Calculated properties

## cubic Al₃₂As₃₁I (P4̄3m)
r²SCANh results
cell volume per atom: 22.9 Å^3/atom

## AgBiCuSbS4 (Pmn21)
HSE results
theoretical energy gap: 1.56 eV

## triclinic ScSiTe₃ (P1̄)
r²SCAN+rVV10 results
formation energy per atom: -0.80 eV atom⁻¹

## V2O5 (P42/m)
HSE results
theoretical energy gap: 2.81 eV
lab value: V2O5 (orthorhombic Pmmn): optical gap 2.11 eV (powder, 300 K, UV-vis diffuse reflectance)

## CuGeAsSe (R3m), neutral Se vacancy, Se-rich
r²SCAN results
ΔEf: 1.80 eV

## hexagonal Ge₃N₄ (P6̄)
HSE results
theoretical energy gap: 2.95 eV

## orthorhombic lanthanum nickel oxide (LaNiO₃) (Pbcm)
r²SCAN results
formation energy per atom: -2.35 eV atom⁻¹

## monoclinic Bi₇AsO₁₂ (Pm)
r²SCAN results
cell volume per atom: 16.9 Å^3/atom

## orthorhombic thorium manganese platinum antimonide (ThMn₂Pt₃Sb₃) (Imm2), (132) surface plane
r²SCAN results
surface energy σ: 0.94 J/m^2

## monoclinic Bi₃SbSe₄S₄ (Cm)
vdW-DF-cx results
volumetric mass density: 6.50 g cm⁻³
energy relative to the most stable decomposition products: 24 meV per atom

## rhombohedral Na₂Pb₂TeSe₂ (R3m)
r²SCAN+rVV10 results
cell volume per atom: 29.2 Å^3/atom

## tetragonal Bi₃O₂Se₃(001) (I4/mmm)
r²SCAN+rVV10 results
VBM depth below vacuum: 5.07 eV

## Zr3Ir3SiB2 (P-62m), (11-21) surface
r²SCAN results
surface energy σ: 2.17 J/m^2

## orthorhombic Mg₆Sb₂Te₃ (Imm2)
r²SCAN+rVV10 results
cell volume per atom: 31.9 Å^3/atom

## monoclinic Ac₁₆Ga₈AsN₂₃ (P2)
r²SCAN+rVV10 results
formation energy per atom: -1.18 eV atom⁻¹

## tetragonal Ta-W-Zn compound Ta₂W₃Zn (P4/nmm)
r²SCAN results
formation energy per atom: 0.02 eV atom⁻¹

## orthorhombic La-Ni-Cu compound La₂Ni₂Cu (Cmcm)
r²SCAN results
shear modulus: 17 GPa
Young's modulus (Y): 46 GPa

## trigonal AlSi₆C₆NH (P3̄m1), orbitals: Al C H N Si
r²SCAN+rVV10 results
relative N-s weight at the valence band edge of the isolated layer: 0.00 %
N p contribution to the monolayer valence band maximum: 0.00 %
relative Si-s weight at the valence band edge of the isolated layer: 3 %
Si p contribution to the monolayer valence band maximum: 32 %
monolayer CBM Al(s) fraction: 2 %
Al p contribution to the monolayer conduction band minimum: 1 %

## monoclinic gallium chromium rhodium oxide (GaCr₂RhO₆) (C2/c), ion: Cu, by: interstitial, directions: 1
HSE06 (on a learned potential's structures, which DFT didn't relax again where its forces were small, with any size correction from that potential's own relaxations, and in HSE06's lattice) results
copper interstitial migration energy along the most favorable pathway (HSE06): 2.09 eV

## NaSi10As4 (C2/m)
r²SCAN results
volumetric mass density: 2.95 g cm⁻³
cohesion energy: 4.00 eV atom⁻¹
density of states at the Fermi energy: 0.248 per eV per atom

## Cu4HfTe4 (I-42m)
r²SCAN+rVV10 results
cell volume per atom: 24.2 Å^3/atom

## orthorhombic potassium vanadium oxide (KV₂O₅) (Pmmn)
GGA-PBEsol results
bulk modulus: 44 GPa

## orthorhombic iron tungsten molybdenum oxide (Fe₂W₂MoO₁₂) (Pbcn)
r²SCANh results
cell volume per atom: 16.5 Å^3/atom

## L10 PtZn (P4/mmm)
r²SCAN results
bulk modulus: 198 GPa